{"formula": "AlGeP", "sg": "P3m1", "case": "Pb substituting for Ge (next to 1 Al and 3 Ge), 1 in 8", "xc": "PBEsol", "substitutional energy [eV]": 1.2}
{"formula": "LiGaO2", "sg": "I-42d", "xc": "MACE-MPA-0 (machine-learned potential)", "E_f [eV per atom]": -2.2}
{"formula": "La3CoBi", "sg": "I4/mcm", "case": "(100) surface, 14.9 Å film", "xc": "WC", "remark": "doubtful: it includes the strain energy of another functional's geometry", "E_surf [J/m2]": 1.0}
{"formula": "ordered Sb2S0.5Te2.5", "sg": "Pm", "case": "point defect Br_Te (site 2 of 5), 1 of 20 replaced", "xc": "r2SCAN+D3(BJ)", "remark": "doubtful", "substitutional energy [eV]": -0.5}
{"formula": "Fischer's salt (K3CoN6O12)", "case": "neutral point defect H_i, pure-element reservoirs, 44-atom supercell", "xc": "OFR2", "remark": "doubtful: it includes the strain energy of another functional's geometry", "formation energy [eV]": 0.5}
{"formula": "YLu2AlLa12O4", "sg": "Pmm2", "xc": "PBEsol", "E_f [eV per atom]": -1.2}
{"formula": "Zr3Ti3SiAs2", "sg": "P-62m", "xc": "r2SCAN", "E_f [eV per atom]": -1.1}
{"formula": "ordered Ba2.5Ca0.5Mg2", "sg": "P4/mmm", "case": "point defect In_Mg (site 2 of 2), 1 of 16 replaced", "xc": "BEEF-vdW", "DOS near EF (about ±0.4 eV) [states/eV per atom]": 1.097}
{"formula": "CsAcS2", "sg": "R3m", "case": "(11-20) surface plane, 6.6 Å slab", "xc": "HSE06", "electron affinity χ [eV]": 1.5}
{"formula": "LiLa2TaO6", "sg": "R-3", "case": "(11-20) surface plane, 11.3 Å slab", "xc": "r2SCAN", "remark": "doubtful: the cells may differ in a second way, such as a distortion that only some of them made, so their differences needn't come from the stated change", "electron affinity χ [eV]": 2.5}
{"formula": "cubic perovskite SrFeO3", "sg": "Pm-3m", "xc": "PBEsol", "DOS near EF (about ±0.4 eV) [states/eV per atom]": 0.240, "spin polarization near EF [%]": -33.83, "largest local magnetic moment (spin contribution) [μ_B]": 2.724, "expt.": "ordered moment 2.96 μB (cubic perovskite, single crystal, for Fe, 2 K, single-crystal neutron diffraction)"}
{"formula": "RhCo4Al5", "sg": "P4/mmm", "case": "point defect Ni_Rh, 1 of 4 replaced", "xc": "r2SCAN", "remark": "doubtful", "substitutional energy [eV]": 0.6}
{"formula": "ordered InTe0.25S0.75", "sg": "Pm", "case": "point defect Ge_In (site 3 of 4), with 25% germanium", "xc": "r2SCAN", "unit-cell edge length a [Å]": 4.619, "unit-cell parameter b [Å]": 3.992, "unit cell dimension c [Å]": 11.10, "average distance from the dopant site to its 4 nearest neighbors [Å]": 2.714, "relative change in mean atomic volume [%]": -6.464}
{"formula": "La2Au7Al3", "sg": "P2/m", "case": "neutral point defect V_Au (site 5 of 5), 24 atoms/cell", "xc": "r2SCAN+SOC", "DOS near EF (about ±0.4 eV) [states/eV per atom]": 0.464}
{"formula": "KGeF2I", "sg": "P21/m", "xc": "SevenNet-0+D3(BJ) (machine-learned potential)", "remark": "doubtful: it relaxed to a cell whose proportions differ from the given one's by over 8%", "E_f [eV per atom]": -2.0}
{"formula": "Sc2InSe", "sg": "P63/mmc", "xc": "r2SCAN+SOC", "remark": "doubtful: it includes the strain energy of another functional's geometry", "E_f [eV per atom]": -1.2}